DFT-LDA predicts that a nanosheet of SnMgO2 (-1% biaxial strain in its plane) (remark: doubtful: it relaxed to a cell whose proportions differ from the given one's by over 8%) has an electron affinity of 3.23 eV. Experimentally, Fe (Im-3m) has a Debye temperature of 470 K (α). DFT (PBEsol) predicts that bcc Fe (Im-3m) has an elastic Debye temperature of 526.1 K. DFT (PBEsol) predicts that YSi2 (P6/mmm) (remark: doubtful) has a lowest optical phonon at the zone centre (negative if imaginary) of 139.0 cm⁻¹. Stillinger-Weber (force field) gives Hg6S3SeTe2 (P3m1) an elastic constant C44 of 16.99 GPa. PET-OMat-S (machine-learned potential) gives Ti2TaCu3 (P3m1) (remark: without LO-TO splitting) a highest zone-center phonon of 243 cm⁻¹. DFT-LDA gives a nanosheet of ordered GeSe0.5Te0.5 (-2% uniaxial strain in its plane, at right angles to a shortest lattice vector) a calculated smallest direct gap of 0.672 eV. CHGNet 0.3.0 (machine-learned potential) gives ZrTaNbN3 (C2/c) (+1% uniaxial strain along [001], other dimensions held) an energy relative to the unstrained cell of 1.053 meV/atom and a uniaxial stress, positive in tension of 2.955 GPa. SevenNet-l3i5 (machine-learned potential) gives NaBiHf2O6 (Fm-3m) (remark: without LO-TO splitting) a highest zone-center phonon of 878 cm⁻¹. PBEsol+D3(BJ) gives HgCdSeTe (Pmm2) (-4.5% biaxial strain in the (010) plane) a volume of 29.2 Å³ per atom. SevenNet-0 (machine-learned potential) gives TiNbMo2 (Imm2) (-1.5% biaxial strain in the (001) plane) a volume of 16.4 Å³ per atom. r2SCAN meta-GGA predicts that Ga8P3As5 (P2) has a hole mass (harmonic mean over directions) of 0.164 m_e. DFT-LDA predicts that CuMnS2 (R-3m) (remark: not the ground state) has a density of states within about 0.2 eV of the Fermi level of 0.378 states/eV per atom, a mean Fermi velocity of 4.757 10⁵ m/s, a spin polarisation near the Fermi level of 48.80 % and a largest spin moment on one atom of 3.666 μB. LAK gives YIn2AlN4 (Pm) an electron effective mass of 0.19 electron masses. RPBE gives NiCu2Al (F-43m) a volume of 12.5 Å³ per atom. EAM (force field) predicts that CoAgCu (Imm2) (at 1.5 GPa) has a volume of 13.5 Å³ per atom. DFT (PBEsol) predicts that ordered Zr0.25Ti0.75Si (Pm) (+3.6% biaxial strain in the (001) plane) has a volume of 15.9 Å³ per atom. PBE+D3 predicts that ordered Ge1.5Si1.5N4 (Imm2) (+2.25% shear strain between [001] and [010]) has a hole mass (harmonic mean over directions) of 0.791 m_e. EAM (force field) gives Fe4PtNi5 (P2/m) (-3% biaxial strain in the (100) plane) a volume of 10.9 Å³ per atom. In the lab, Si (Fd-3m) shows a Poisson's ratio of 0.28 (cubic), a microindentation hardness of 1150 kgf/mm², a longitudinal speed of sound of 9.05 km/s, a transverse speed of sound of 5.32 km/s (298 K, quasi-isotropic) and a Debye temperature of 650 K (diamond, 0 K). rVV10 gives Si a Poisson's ratio (Hill average) of 0.209, a Vickers hardness (empirical estimate) of 9.492 GPa, a longitudinal speed of sound in a polycrystal of 8.691 km/s, a transverse speed of sound in a polycrystal of 5.273 km/s and an elastic Debye temperature of 632.6 K. DFT (PBEsol) gives LiVF3 (R-3) (-4.5% biaxial strain in the (0001) plane) (remark: doubtful) an energy relative to the unstrained cell of 12.77 meV/atom. DFT (PBE) predicts that Ni3Fe (R-3m) (-1% biaxial strain in the (0001) plane) has a calculated band gap of 0.00 eV. DFT (PBE) gives Fe7Co4Pt3 (P4/mmm) a density of 11.39 g/cm³, a mean distance to the nearest neighbour of 2.536 Å, a lattice constant a of 2.783 Å, a lattice constant c of 22.80 Å and a mean distance from the Pt site to its 14 nearest neighbours of 2.846 Å. DFT (PBE) gives cubic perovskite RbPbBr3 a Poisson's ratio (Hill average) of 0.324, a longitudinal speed of sound in a polycrystal of 2.632 km/s, a transverse speed of sound in a polycrystal of 1.343 km/s and an elastic Debye temperature of 128.2 K. PET-OMat-S (machine-learned potential) predicts that Ru3HgC (Pm-3m) (-3% uniaxial strain along [110]) has an energy relative to the unstrained cell of 11.46 meV/atom and a uniaxial stress, positive in tension of -9.038 GPa. DFT (PBE) predicts that Sr2HfRuO6 (P4/mmm) has a formation energy of -2.52 eV per atom. DFT (PBEsol) gives HfZr2S6 (P-3m1) (-4.5% biaxial strain in the (0001) plane, other dimensions held) an energy relative to the unstrained cell of 82.45 meV/atom and a mean in-plane stress, positive in tension of -17.47 GPa. DFT (PBE) gives K3TaNb2O9 (Cmmm) (-0.8% biaxial strain in the (001) plane) a calculated band gap of 1.64 eV. Measurements on CaNiSi2O6 (C2/c) find a volume of 10.89 Å³/atom (diffraction). MACE-MPA-0 (machine-learned potential) gives Ni-diopside (CaNiSi2O6) a volume of 11.4 Å³ per atom. GFN1-xTB (tight binding) gives ordered Ge0.125Si0.875 (R3) a density of states within about 0.2 eV of the Fermi level of 0.119 states/eV per atom. PET-OMat-S (machine-learned potential) gives CoPt2Si6 (I4/mmm) (remark: without LO-TO splitting) a highest zone-center phonon of 399 cm⁻¹. DFT (PBEsol) gives MgPbBi2 (P4/mmm) (-2.4% biaxial strain in the (001) plane) a lattice constant a of 3.927 Å, a lattice constant c of 7.166 Å, a density of 9.761 g/cm³, a mean distance to the nearest neighbour of 3.263 Å, a shortest distance from Pb to its first shell of neighbours of 3.396 Å and a longest distance from Pb to its first shell of neighbours of 3.583 Å. PET-MAD-S 1.6 (machine-learned potential) predicts that Zn6InBi (R-3m) has a formation energy of 0.13 eV per atom.